Computed values

PbMoS$_{4}$ (space group Cmmm) by r2SCAN → density of states within about 0.2 eV of the Fermi energy 0.428 states/eV per atom
AlNb (space group I4$_{1}$/amd) by PBE → product of resistivity and electron mean free path in the ab plane 18.27 10⁻¹⁶ Ω m², (ρλ)_c 8.617 10⁻¹⁶ Ω m²
WMoN2 (space group Pmm2), +2% biaxial strain in the (010) plane by PBE → calculated energy gap 0.00 eV
1T-SnSSe, +1% biaxial strain in the (0001) plane by PBEsol+D3(BJ) → CBM effective mass 0.25 m₀
α-NaFeO2-type lithium indium diselenide by PBE → total energy with respect to the Pna21 structure 83.07 meV atom⁻¹
HfGeTi$_{2}$O$_{8}$ (space group Pmm2), -3% biaxial strain in the (001) plane by HSE06 → calculated direct band gap 4.657 eV
LiAgH$_{2}$O$_{2}$ (space group Pm) by RPBE → calculated direct band gap 1.669 eV
Cr$_{4}$NiMgO$_{8}$ (space group F-43m) by PET-OMat-S (machine-learned potential) → isotropic shear modulus μ (Hill approximation) 67.95 GPa, Hill-averaged Young's modulus 179.8 GPa, elastic modulus C$_{11}$ 229.3 GPa, elastic modulus C$_{12}$ 139.2 GPa, elastic modulus C$_{44}$ 89.51 GPa, Poisson's ratio (Hill) 0.323
Pb$_{3}$Si$_{5}$Ge$_{8}$ (space group Pmm2) by PET-MAD-S 1.6 (machine-learned potential) → cell volume per atom 25.0 Å^3/atom
CrBiSr$_{2}$O$_{5}$ (space group Ima2) by r2SCAN → magnetic moment 0.33 μ_B/atom
Nb$_{2}$TaP$_{3}$ (space group Cm), -3% uniaxial strain along [010] by PBEsol → a-axis lattice constant 11.88 Å, unit cell dimension b 3.216 Å, unit cell dimension c 10.05 Å, ρ$_{calc}$ 8.284 g/cm³, average nearest-neighbor distance 2.504 Å, d$_{min}$(Nb–first shell) 2.501 Å
rocksalt ytterbium telluride by PBE (remark: doubtful) → cell volume per atom 32.0 Å^3/atom [measured: volume = 32.25 Å³/atom (diffraction)]
BiZnK$_{4}$As (space group R3m), +1% biaxial strain in the (10-10) plane by r2SCAN → cell volume per atom 41.2 Å^3/atom
Al$_{2}$TiLaO$_{6}$ (space group I-42m), at 1.5 GPa by HSE06+D3(BJ)-ATM → magnetic moment 0.10 μ_B/atom
ordered Ge$_{0.5}$Si$_{0.5}$S$_{2}$ (space group I-4), +3% uniaxial strain along [001], other dimensions held by PBE → elastic strain energy 2.104 meV atom⁻¹, applied uniaxial stress (σ > 0 for tension) 1.211 GPa
NaMnH3 (space group Pm-3m) by MS2 (remark: not the ground state) → calculated energy gap 1.18 eV
SnPbBr$_{6}$ (space group R3) by PBE+D3(BJ) → formation energy per atom -0.98 eV/atom
MoO3, sheet, +2.4% biaxial strain in its plane by PBEsol → elastic strain energy 8.442 meV atom⁻¹, mean in-plane 2D stress (positive = tensile) 3.407 N/m
2H-silicon carbide (space group P6$_{3}$mc), -0.5% uniaxial strain along [0001] by r2SCAN (remark: without LO-TO splitting) → top zone-centre optical mode 856 cm-1 [measured: unstrained SiC (3C (zinc blende), F-43m): highest zone-centre phonon = 797.5 cm⁻¹ (292 K, FTIR reflectance)]
Sn$_{6}$In$_{2}$AgAu (space group C2) by PBE+rVV10L → density of states within about 0.2 eV of the Fermi energy 0.403 states/eV per atom
ordered Si$_{0.5}$Sn$_{0.5}$ (space group R3m), -2% biaxial strain in the (0001) plane by PBE (remark: doubtful) → CBM effective mass 0.21 m₀
ordered VGe$_{0.5}$Sn$_{0.5}$ (space group R3m) by PBE → elastic modulus C$_{44}$ 3.15 GPa
Ti (space group P6/mmm) by LDA → density of states within about 0.2 eV of the Fermi energy 0.982 states/eV per atom
La4HfZr2O12 (space group R-3), +2% uniaxial strain along [11-20] by PBE0@PBE → calculated direct band gap 6.602 eV